Simulation summary

| Crystal | Space group | Case | Functional | Mean atomic volume [Å³ per atom] | expt. |
|---|---|---|---|---|---|
| Sn3Cu7Ag2 | P3m1, no. 156 | - | PBEsol | 14.9 | - |
| Al4Mg4CaSrN8 | P1, no. 1 | - | PBEsol | 12.1 | - |
| simple hexagonal germanium | - | - | LDA | 17.9 | Ge (Fd-3m): volume = 22.63 Å³/atom (diffraction) |
| NiCoGe2Si2 | R3m, no. 160 | at 2.5 GPa | r2SCAN | 13.5 | - |